Simulation summary

At the PBEsol level, the point defect S<sub>i</sub>[0] in Mg<sub>3</sub>ZnS<sub>2</sub>Te<sub>2</sub> (Cmm2, #35) (32 atoms per supercell) shows a calculated maximum bandgap in the neighbourhood of the Fermi energy of 1.659 eV and a calculated electronic gap between occupied and empty levels of 1.659 eV.
According to optB88-vdW, Cd<sub>6</sub>SSe<sub>5</sub> (Cm, #8) has a calculated maximum bandgap in the neighbourhood of the Fermi energy of 0.476 eV and a calculated electronic gap between occupied and empty levels of 0.476 eV.
At the AM05 level, a neutral Hf-on-Zr antisite (site 2 of 2) in Zr3HfO8 (Amm2) (24-atom cell) shows a calculated maximum bandgap in the neighbourhood of the Fermi energy of 4.158 eV and a calculated electronic gap between occupied and empty levels of 4.158 eV.
At the optB88-vdW level, Mg<sub>3</sub>SeTe<sub>2</sub> (I-4m2, #119) shows a calculated maximum bandgap in the neighbourhood of the Fermi energy of 2.356 eV and a calculated electronic gap between occupied and empty levels of 2.356 eV.
At the HSE06@PBE level, the point defect v<sub>F</sub>[0] in matlockite-type BaFCl (P4/nmm, #129) (24 atoms per supercell) shows a calculated maximum bandgap in the neighbourhood of the Fermi energy of 5.051 eV, a calculated electronic gap between occupied and empty levels of 1.160 eV, a total spin moment m<sub>s</sub> of the cell of 1 μ_B and a maximum local spin moment of 0.028 μ_B.
According to HSE06@PBE, a neutral Pb interstitial in PbSb2O6 (P-31m) (27-atom cell) has a calculated maximum bandgap in the neighbourhood of the Fermi energy of 2.726 eV and a calculated electronic gap between occupied and empty levels of 2.726 eV. In the lab, undoped PbSb2O6 (P-31m) shows a band gap of 3.54 eV (powder, UV-vis diffuse reflectance).
According to PBEsol, the point defect Sn<sub>Ga</sub> in InGaZnO<sub>4</sub> (R3m, #160) (1 out of 4) has a calculated maximum bandgap in the neighbourhood of the Fermi energy of 0.794 eV and a calculated electronic gap between occupied and empty levels of 0.000 eV. When undoped InGaZnO4 (R-3m) is measured, the band gap is 3.5 eV (single crystal).
According to B3LYP, HfTi2GeO8 (P2/m) has a calculated maximum bandgap in the neighbourhood of the Fermi energy of 3.502 eV and a calculated electronic gap between occupied and empty levels of 3.502 eV.
At the rev-vdW-DF2 level, Si substituting for Ga (site 1 of 3) in InGa3Se3S (P3m1) (1 in 12) shows a calculated maximum bandgap in the neighbourhood of the Fermi energy of 0.232 eV and a calculated electronic gap between occupied and empty levels of 0.000 eV.
According to HSE06@PBE, the point defect Cl<sub>O</sub> in Si<sub>2</sub>N<sub>2</sub>O (Cmc2<sub>1</sub>, #36) (1 out of 6) has a calculated maximum bandgap in the neighbourhood of the Fermi energy of 4.412 eV, a calculated electronic gap between occupied and empty levels of 1.119 eV, a total spin moment m<sub>s</sub> of the cell of 1 μ_B and a maximum local spin moment of 0.167 μ_B.
According to PBE0@PBE, the point defect Ga<sub>i</sub>[0] in InGa<sub>4</sub>AlN<sub>6</sub> (P3m1, #156) (36 atoms per supercell) (remark: doubtful) has a calculated maximum bandgap in the neighbourhood of the Fermi energy of 1.372 eV.
According to HSE06, ScInSi2O7 (C2) has a calculated maximum bandgap in the neighbourhood of the Fermi energy of 5.477 eV and a calculated electronic gap between occupied and empty levels of 5.477 eV.
According to HSE06@PBE, N substituting for O (site 2 of 10) in MgGe2O5 (Pc) (1 in 20) has a calculated maximum bandgap in the neighbourhood of the Fermi energy of 2.787 eV, a calculated electronic gap between occupied and empty levels of 2.787 eV, a total spin moment m<sub>s</sub> of the cell of 1 μ_B and a maximum local spin moment of 0.286 μ_B.
According to PBE+D3, SnSiC2 (P3m1) has a calculated maximum bandgap in the neighbourhood of the Fermi energy of 1.025 eV and a calculated electronic gap between occupied and empty levels of 1.025 eV.
At the HSE06@PBE level, AlBN<sub>2</sub> (Cm, #8) shows a calculated maximum bandgap in the neighbourhood of the Fermi energy of 4.255 eV and a calculated electronic gap between occupied and empty levels of 4.255 eV.
According to LDA, N substituting for C (3-fold site) in ZrSiC2 (P63mc) (25% N) has a calculated maximum bandgap in the neighbourhood of the Fermi energy of 0.414 eV and a calculated electronic gap between occupied and empty levels of 0.000 eV.